First-principles data

C2HgN2O2 (space group Cmce) by GW (G0W0 from HSE06) → theoretical smallest direct gap 6.497 eV; vs lab value: optical gap = 4.4 eV (optical measurement)
C5H13Cl3N2Cd (space group P21, no. 4) by DFT (LDA) (remark: doubtful: it includes the strain energy of another functional's geometry) → formation energy -0.5 eV/atom
MnNi5Ga6 (space group Immm) by DFT-PBEsol (remark: not the ground state) → volume 12 Å³/atom
VMo3Se7Te (space group P3m1, no. 156) by rev-vdW-DF2 → formation energy -0.6 eV/atom
MgCd3Ga5 (space group Fmm2), +2.4% shear strain between [100] and [001] by vdW-DF-cx → density of states within about 0.2 eV of the Fermi level 0.362 states/eV per atom
HfPt2Se5Te (space group P3m1, no. 156), (0001) in-plane biaxial strain of -0.75% by rev-vdW-DF2 → density of states within about 0.2 eV of the Fermi level 0.134 states/eV per atom
MgTi3Ru4 (space group R-3m, no. 166) by hybrid DFT (HSE06) → theoretical band gap 0.0 eV
GaIn3AlN5 (space group R3m, no. 160), uniaxial strain ∥ [11-20]: -2.25% by GFN1-xTB (tight binding) → volume 15 Å³/atom